{"formula": "AlTh", "sg": "Cmcm, no. 63", "xc": "DFT-r2SCAN", "unit-cell edge length a [Å]": 4.489, "lattice constant b [Å]": 11.46, "c-axis length [Å]": 4.183, "mass density [g/cm3]": 7.999, "nearest-neighbor distance averaged over all atoms [Å]": 2.911, "smallest first-neighbour distance of thorium [Å]": 3.181, "measured": "a = 4.42 Å (on the paper's own axes), density = 8.111 g/cm³ (X-ray density)"}
{"formula": "F6Rb3Ru", "sg": "I4/mmm, no. 139", "xc": "PBE+U", "mean atomic volume [Å³/atom]": 20.3}
{"formula": "pyrochlore O7Ti2Yb2", "case": "(001)-plane biaxial strain: +3%", "xc": "HSEsol", "remark": "4f levels left out", "calculated smallest direct gap [eV]": 3.765}
{"formula": "AgGaSi", "sg": "F-43m, no. 216", "xc": "PET-OMat-S (machine-learned potential)", "enthalpy of formation [eV/atom]": 0.18}
{"formula": "ordered Al0.25Ga0.75Bi", "sg": "P-43m, no. 215", "xc": "PET-OMAD-S (machine-learned potential)", "bulk modulus B [GPa]": 40}
{"formula": "Sn6TaV6", "sg": "P6/mmm, no. 191", "xc": "DFT-PBE", "unit-cell edge length a [Å]": 5.413, "c-axis length [Å]": 9.269}
{"formula": "GaN", "sg": "P-6m2, no. 187", "case": "P = 10 GPa", "xc": "GFN1-xTB (tight binding)", "enthalpy difference with respect to the P63/mmc structure [meV atom⁻¹]": 326.8}
{"formula": "AgBr6Cs2Y", "sg": "P4/mmm, no. 123", "xc": "DFT-PBEsol", "mass density [g/cm3]": 4.427, "nearest-neighbor distance averaged over all atoms [Å]": 2.915, "unit-cell edge length a [Å]": 5.531, "c-axis length [Å]": 11.55, "Y-site bond length averaged over the 6 nearest neighbours [Å]": 2.747}